{"formula": "ZrSe2", "sg": "R3m", "xc": "rVV10", "minimum optical phonon frequency ω_min at the Γ point (imaginary modes negative) [cm-1]": 70.32}
{"formula": "2H-niobium disulfide", "sg": "P63/mmc", "experiment": "band gap 0 eV (a metal, no gap)", "xc": "r2SCAN+rVV10", "theoretical bandgap [eV]": 0.00}
{"formula": "Ge2 Pb1 Si2", "sg": "Imm2", "xc": "PET-OMAD-S (machine-learned potential)", "minimum optical phonon frequency ω_min at the Γ point (imaginary modes negative) [cm-1]": 31.77}
{"formula": "Sc4N3", "sg": "Pm-3m", "xc": "DFT (PBEsol)", "volume per atom [Å³/atom]": 12.7}
{"formula": "Ta3N2", "sg": "R-3c", "xc": "HISS+SOC", "electronic density of states near the Fermi level (within about 0.2 eV) [states/eV per atom]": 0.323}
{"formula": "O4 Sn3 Sr1", "sg": "P-62c", "xc": "r2SCAN+D3(BJ)-ATM", "m_h* (harmonic average over directions) [m₀]": 0.891}
{"formula": "CuAl2-type iron digermanide", "case": "at 6 GPa", "xc": "MACE-MPA-0 (machine-learned potential)", "remark": "without LO-TO splitting", "highest Γ-point phonon frequency [cm-1]": 285}
{"formula": "MgY4Ga3", "sg": "P4/mmm", "xc": "PET-OMat-S (machine-learned potential)", "bulk modulus K [GPa]": 57}